HSE06 hybrid DFT gives KVO3 (Pbcm) a calculated minimum direct band gap of 4.62 eV. Experimentally, KVO3 (Pbcm) has a band gap of 3.1 eV (powder, 295 K, diffuse reflectance).

r2SCAN meta-GGA gives ZnPdScF7 (P2_1/c) a calculated minimum direct band gap of 2.12 eV.

HSE06 hybrid DFT gives Mg2InRuO6 (R3) a calculated minimum direct band gap of 2.75 eV.

HSE06 hybrid DFT gives C10H8 (P21/c) a calculated minimum direct band gap of 3.98 eV. As measured, it has a band gap of 5.5 eV (upper end of the quoted range of measured gaps).

r²SCAN+rVV10 predicts that Y2MoO7 (P-1) has a calculated minimum direct band gap of 1.60 eV.

HSE06 hybrid DFT predicts that ScZnPS (P3m1) has a calculated minimum direct band gap of 2.29 eV.

r²SCAN+U predicts that VAs2O6 (P1) has a calculated minimum direct band gap of 0.63 eV.

HSE06 hybrid DFT predicts that MgSnN2 (Pna21) has a calculated minimum direct band gap of 2.27 eV. Measurements on MgSnN2 (alloy, Fm-3m) find a band gap of 2.3 eV.